CdZn3O4 (Cm) was studied in WC, where its volume equals 12.8 Å³ per atom.
Experimentally, ZnS (P63mc) has a volume of 19.81 Å³/atom (diffraction). Within DFT (PBE), hexagonal zinc sulfide is found to have a volume of 20.1 Å³ per atom.
Experimentally, LiRhAl2 (Fm-3m) has a volume of 13.35 Å³/atom (diffraction). Within PET-OMAD-S (machine-learned potential), LiRhAl2 (Fm-3m) is found to have a volume of 13.3 Å³ per atom.
As measured, CaTl3 (Pm-3m) has a volume of 27.54 Å³/atom (diffraction). CaTl3 (Pm-3m) was studied in DFT-LDA, where its volume equals 25.5 Å³ per atom.
Experimentally, Na2Te (Fm-3m) at ambient pressure has a volume of 32.60 Å³/atom (diffraction). antifluorite sodium telluride (at 6 GPa) was studied in DFT (PBEsol), where its volume equals 26.1 Å³ per atom.
Experimentally, unstrained Rb (Im-3m) has a volume of 88.14 Å³/atom (77 K, diffraction). Rb (Im-3m) (+2.4% biaxial strain in the (111) plane) was studied in MACE-MPA-0 (machine-learned potential), where its volume equals 90.1 Å³ per atom.
Experiment gives PbTe (Fm-3m) a volume of 33.90 Å³/atom (diffraction). Within DFT (PBEsol), rocksalt lead telluride (Fm-3m, #225) is found to have a volume of 33.4 Å³ per atom.
Within DFT (PBE), rhombohedral C2SiTi (R3m, #160) (-0.75% biaxial strain in the (0001) plane) is found to have a volume of 11.7 Å³ per atom.
Measurements on K (Im-3m) find a volume of 75.62 Å³/atom (diffraction). Within DFT (PBEsol), bcc potassium is found to have a volume of 70.9 Å³ per atom.
Within DFT (PBEsol), trigonal AlBP2 (P3m1, #156) is found to have a volume of 15.8 Å³ per atom.
In experiments on GaMo3 (Pm-3n), the volume is 15.05 Å³/atom (35 K, diffraction). A15 GaMo3 was studied in DFT (PBEsol), where its volume equals 14.8 Å³ per atom.
tetragonal C4NbTa2Ti (I-4m2, #119) was studied in DFT (PBEsol), where its volume equals 10.7 Å³ per atom.
antiperovskite CInTi3 (Pm-3m, #221) was studied in DFT (r2SCAN), where its volume equals 15.2 Å³ per atom.
Experiment gives ZnTe (F-43m) a volume of 28.08 Å³/atom (diffraction). Within bond-order (force field), rhombohedral zinc telluride (R3m, #160) is found to have a volume of 27.4 Å³ per atom.
Experimentally, unstrained HfN (Fm-3m) has a volume of 11.53 Å³/atom (diffraction). Within DFT (r2SCAN), rocksalt hafnium nitride (+3% biaxial strain in the (001) plane) is found to have a volume of 12.2 Å³ per atom.
Experimentally, unstrained Pt2Si (I4/mmm) has a volume of 15.49 Å³/atom (diffraction). α-diplatinum silicide (+0.5% biaxial strain in the (001) plane) was studied in DFT (PBE), where its volume equals 16.0 Å³ per atom.